Computed values

At the PET-MAD-S 1.6+D3(BJ) (machine-learned potential) level, InGaAsSb (Cm) shows a volume per atom of 28.2 A^3/atom.
According to PBEsol, CeCrS₃ (Pnma) has a volume per atom of 18.0 A^3/atom.
According to PET-MAD-S 1.6+D3(BJ) (machine-learned potential), CaO₄Cl₂ (Ccce) has a volume per atom of 14.2 A^3/atom. Experimentally, it has a volume of 14.84 Å³/atom (293 K, diffraction).
According to r2SCAN, CsZnAs (P-6m2) has a volume per atom of 30.7 A^3/atom.
At the HSE06+D3(BJ) level, TaSeS (Cm) shows a volume per atom of 19.4 A^3/atom.
At the PET-MAD-S 1.6 (machine-learned potential) level, Cu₂CdSiTe₄ (Aem2) shows a volume per atom of 28.3 A^3/atom.
According to r2SCAN, Ir₃Rh₃Pt (R3̄) has a volume per atom of 14.1 A^3/atom.
According to PET-OMat-S (machine-learned potential), PtRh₂CoAl₄ (C2/m) has a volume per atom of 13.4 A^3/atom.
According to r²SCAN+SOC, TaPt₄ (I4/m) has a volume per atom of 15.5 A^3/atom.
At the PET-OMat-S (machine-learned potential) level, SnGe₆Se₂S₃Te₂ (Imm2) shows a volume per atom of 25.0 A^3/atom.
At the r2SCAN level, K2PdTe2 (Immm) shows a volume per atom of 32.8 A^3/atom.
According to PET-OMat-S (machine-learned potential), Mg₆In₂Ga (P6̄2m) has a volume per atom of 22.2 A^3/atom.
According to PET-OMat-S (machine-learned potential), Ba3NiRu2Ir3As6 (F222) has a volume per atom of 21.7 A^3/atom.
At the r2SCAN level, Ag7Al (I4/mmm) shows a volume per atom of 17.0 A^3/atom.
According to r2SCAN, Zr₂Ga (P6₃/mmc) has a volume per atom of 20.0 A^3/atom. Experimentally, Zr2Ga (I4/mcm) has a volume of 20.39 Å³/atom (diffraction).
At the MACE-MPA-0 (machine-learned potential) level, LaBiO₃ (Pnma) shows a volume per atom of 17.4 A^3/atom.
According to HSE06, BeSe₂ (Pa3̄) has a volume per atom of 17.1 A^3/atom.
At the r2SCAN level, LiZrCu₃Au (R3m) shows a volume per atom of 15.0 A^3/atom.
According to PBEsol, Y₅RhAu₄ (P4/mmm) has a volume per atom of 21.8 A^3/atom.
According to HSE06, SmCsSe₂ (R3̄m) has a volume per atom of 35.0 A^3/atom.
According to HSE06, Na₂Lu₂SO₃ (C2) (remark: doubtful: the cell's symmetry or starting geometry may have kept it from a lower structure) has a volume per atom of 15.6 A^3/atom.
According to MACE-MPA-0 (machine-learned potential), FeCo2Pd2 (Cm) (remark: doubtful) has a volume per atom of 13.3 A^3/atom.
At the r²SCAN+D3(BJ) level, WSeTe (C2/m) shows a volume per atom of 23.7 A^3/atom.
According to SevenNet-l3i5 (machine-learned potential), Pt₆Zn₂Pb₃Sb (Pm) (remark: doubtful: it relaxed to a cell whose proportions differ from the given one's by over 8%) has a volume per atom of 20.5 A^3/atom.
According to PBEsol, SrAgBi (F4̄3m) has a volume per atom of 29.4 A^3/atom. Experiment gives SrAgBi (P63/mmc) a volume of 29.10 Å³/atom (diffraction).
At the vdW-DF-cx level, Hf₂Zr₂Se₄Te₃S (Cm) shows a volume per atom of 26.1 A^3/atom.
At the MS1 level, CsTlTaCl6 (P3m1) shows a volume per atom of 31.5 A^3/atom.
According to EAM (force field), ZrTa₆W (Pm3̄) has a volume per atom of 18.9 A^3/atom.
At the MACE-MPA-0 (machine-learned potential) level, Ca₂ZrSnP₄ (P2/m) shows a volume per atom of 22.0 A^3/atom.
According to PBEsol, BeP2 (P41212) has a volume per atom of 16.1 A^3/atom.
At the PBEsol level, V6GeAs (Pm-3) shows a volume per atom of 13.0 A^3/atom.
According to PBEsol, Hf3Ta2GaC2 (Cm) has a volume per atom of 15.7 A^3/atom.